| crystal | space group | system | method | remark | result | measured |
|---|---|---|---|---|---|---|
| Cs2LiGaH4F2 | C2/m | - | DFT (PBEsol) | - | cell parameter a 10.62 angstrom; unit-cell parameter b 6.020 angstrom; lattice parameter c 4.957 angstrom | - |
| CSi3 | P-4m2, tetragonal | ε_biaxial = +1.2%, strain plane (001) | DFT (PBEsol) | - | cell parameter a 3.454 angstrom; lattice parameter c 4.970 angstrom | - |
| Al2As3Ga2Sb | P-4m2, tetragonal | Se_{Sb} center, site fraction 1/4 | DFT (PBEsol) | - | cell parameter a 4.099 angstrom; lattice parameter c 11.57 angstrom; mean dopant-site bond length (CN = 4) 2.567 angstrom; ΔV_atom/V_atom -0.610 % | - |
| La2O9SiTi2 | C2/m, monoclinic | - | DFT (PBEsol) | - | cell parameter a 16.95 angstrom; unit-cell parameter b 5.720 angstrom; lattice parameter c 7.604 angstrom | a = 17.029, b = 5.742, c = 7.631 Å (diffraction structure determination, on the paper's own axes) |
| HgIn | R-3m, rhombohedral | Zn_{In} center, doped with 12.5% zinc | DFT (PBE) | - | cell parameter a 3.582 angstrom; lattice parameter c 14.29 angstrom; mean dopant-site bond length (CN = 6) 3.038 angstrom; ΔV_atom/V_atom -3.198 % | - |
| zinc metastannate | C2/m, monoclinic | - | DFT (PBE) | - | cell parameter a 13.01 angstrom; unit-cell parameter b 3.265 angstrom; lattice parameter c 6.159 angstrom; theoretical density 6.078 g/cm³; average nearest-neighbor distance ⟨d_NN⟩ 1.984 angstrom; β (conventional cell) 104.2 deg | - |
| HfMo4Zr | F-43m, cubic | Ti_{Hf} center, site fraction 1/4 | DFT (PBE) | - | cell parameter a 7.575 angstrom; mean dopant-site bond length (CN = 16) 3.164 angstrom; ΔV_atom/V_atom -0.724 % | - |
| O8TiV3 | P2/m, monoclinic | - | DFT (PBEsol) | - | cell parameter a 4.550 angstrom; unit-cell parameter b 2.840 angstrom; lattice parameter c 9.119 angstrom; β (conventional cell) 90.33 deg | - |
| Co3NiSi4 | R3, rhombohedral | Al_{Si} center (next to 6 Co, 1 Ni and 6 Si), doped with 12.5% aluminum | DFT (r2SCAN) | - | cell parameter a 6.218 angstrom; lattice parameter c 7.710 angstrom; mean dopant-site bond length (CN = 13) 2.549 angstrom; ΔV_atom/V_atom 1.122 % | - |
| Mo3Te8W | Imm2, orthorhombic | - | rev-vdW-DF2 | - | cell parameter a 3.535 angstrom; unit-cell parameter b 28.13 angstrom; lattice parameter c 6.123 angstrom | - |
| Ge2Si | I-4m2, tetragonal | Sb_{Ge} center (next to 4 Si), doped with 12.5% antimony | DFT (r2SCAN) | - | cell parameter a 4.014 angstrom; lattice parameter c 16.99 angstrom; mean dopant-site bond length (CN = 4) 2.606 angstrom; ΔV_atom/V_atom 4.720 % | - |
| Cd2HgSeTe2 | P3m1, trigonal | Zn_{Cd} center (next to 1 Se and 3 Te), site fraction 1/8 | DFT (r2SCAN) | - | cell parameter a 4.537 angstrom; lattice parameter c 11.03 angstrom; mean dopant-site bond length (CN = 4) 2.614 angstrom; ΔV_atom/V_atom -1.829 % | - |
| Pt2Al3 | P-3m1 | under -0.8% of biaxial strain in the (0001) plane | DFT (PBEsol) | - | cell parameter a 4.174 angstrom; lattice parameter c 5.211 angstrom | unstrained Pt2Al3 (Ni2Al3 type, P-3m1): a = 4.208, c = 5.172 Å |
| Rh2Y | Fd-3m, cubic | - | DFT (PBEsol) | - | cell parameter a 7.446 angstrom | a = 7.498 Å (diffraction) |
| HfCoNiSi2 | I-4m2 | - | DFT (PBEsol) | - | cell parameter a 3.691 angstrom; lattice parameter c 9.630 angstrom | - |
| Ge3N8Si3 | R-3m, rhombohedral | Bi_{Ge} center, site fraction 1/6 | DFT (PBE) | - | cell parameter a 5.787 angstrom; lattice parameter c 14.21 angstrom; mean dopant-site bond length (CN = 6) 2.199 angstrom; ΔV_atom/V_atom 5.478 % | - |
| silicon dioxide | Cc, monoclinic | - | DFT (PBE) | - | cell parameter a 5.117 angstrom; unit-cell parameter b 8.798 angstrom; lattice parameter c 8.428 angstrom; theoretical density 2.104 g/cm³; average nearest-neighbor distance ⟨d_NN⟩ 1.621 angstrom; β (conventional cell) 91.37 deg | a = 18.54, b = 4.99, c = 23.83 Å (X-ray diffraction, on the paper's own axes), density 2.26 g/cm³ (low tridymite (monoclinic)) |
| O3TiV | R3c, rhombohedral | - | DFT (PBE) | - | cell parameter a 5.020 angstrom; lattice parameter c 14.20 angstrom | - |
| indium(III) arsenide | - | Si_{In} center, doped with 6.25% silicon | DFT (PBE) | - | cell parameter a 6.167 angstrom; mean dopant-site bond length (CN = 4) 2.449 angstrom; ΔV_atom/V_atom -0.952 % | - |
| Cu3Co3S4Se2 | P3m1 | Cl substituting for Se (3-fold site), 25% Cl | rVV10 | doubtful | cell parameter a 3.684 angstrom; lattice parameter c 17.83 angstrom; mean dopant-site bond length (CN = 3) 2.389 angstrom; ΔV_atom/V_atom 2.084 % | - |
| CuSbSr | P6_3/mmc, hexagonal | Ge_{Sb} center, site fraction 1/8 | DFT (r2SCAN) | - | cell parameter a 4.468 angstrom; lattice parameter c 8.972 angstrom; mean dopant-site bond length (CN = 3) 2.438 angstrom; ΔV_atom/V_atom -1.145 % | - |
| PdPtSi2 | Pmn2_1, orthorhombic | Co_{Pd} center, doped with 12.5% cobalt | DFT (r2SCAN) | - | cell parameter a 3.549 angstrom; unit-cell parameter b 5.538 angstrom; lattice parameter c 5.994 angstrom; mean dopant-site bond length (CN = 10) 2.583 angstrom; ΔV_atom/V_atom -1.457 % | - |
| STeW | - | 2D sheet | DFT (PBE) | - | cell parameter a 3.367 angstrom; average nearest-neighbor distance ⟨d_NN⟩ 2.538 angstrom; thickness d from the bottommost to the topmost atom 3.392 angstrom; average distance between W and its 6 nearest neighbours 2.585 angstrom | - |
| Ge11Si | P1, triclinic | - | DFT (PBEsol) | - | cell parameter a 4.013 angstrom; unit-cell parameter b 8.025 angstrom; lattice parameter c 8.924 angstrom | - |
| Sb2Te3 | R-3m | - | PBE+D3(BJ) | - | cell parameter a 4.264 angstrom; lattice parameter c 29.75 angstrom; theoretical density 6.661 g/cm³; average nearest-neighbor distance ⟨d_NN⟩ 3.029 angstrom; average interlayer distance d 9.916 angstrom | a = 4.264, c = 30.424 Å, density 6.44 g/cm³ (298 K) |
| lithium iron arsenide | P4/nmm, tetragonal | - | DFT (PBE) | doubtful | cell parameter a 3.780 angstrom; lattice parameter c 6.118 angstrom | a = 3.77, c = 6.319 Å (single crystal, 90 K, single-crystal X-ray diffraction) |
| titanium trialuminide | C2/m, monoclinic | Hf_{Ti} center, site fraction 1/6 | DFT (PBEsol) | - | cell parameter a 9.586 angstrom; unit-cell parameter b 2.865 angstrom; lattice parameter c 9.647 angstrom; mean dopant-site bond length (CN = 12) 2.877 angstrom; ΔV_atom/V_atom 1.447 % | - |
| AlLiNi4Se8 | I-4m2, tetragonal | - | DFT (PBEsol) | - | cell parameter a 7.160 angstrom; lattice parameter c 10.13 angstrom | - |
| half-Heusler ScAuSn | F-43m | Bi substituting for Sn, 1 in 8 | DFT (PBEsol) | - | cell parameter a 6.440 angstrom; mean dopant-site bond length (CN = 4) 2.860 angstrom; ΔV_atom/V_atom 1.080 % | - |
| 1T-hafnium disulphide | P-3m1, trigonal | - | PBE+D3(BJ) | - | cell parameter a 3.607 angstrom; lattice parameter c 5.767 angstrom; theoretical density 6.201 g/cm³; average nearest-neighbor distance ⟨d_NN⟩ 2.541 angstrom; average distance between S and its 3 nearest neighbours 2.541 angstrom | a = 3.64 Å (hexagonal), density 6.03 g/cm³ |
| Au3In | Pmmn, orthorhombic | - | DFT (r2SCAN) | - | cell parameter a 4.730 angstrom; unit-cell parameter b 6.028 angstrom; lattice parameter c 5.176 angstrom | a = 4.746, b = 5.864, c = 5.168 Å (X-ray diffraction, on the paper's own axes) |
| niobium phosphide | Fdd2, orthorhombic | S_{P} center, 10% S doping, +0.75% biaxial strain in the (110) plane | DFT (PBEsol) | - | cell parameter a 4.669 angstrom; unit-cell parameter b 4.726 angstrom; lattice parameter c 11.39 angstrom; mean dopant-site bond length (CN = 6) 2.526 angstrom; ΔV_atom/V_atom -0.146 % | - |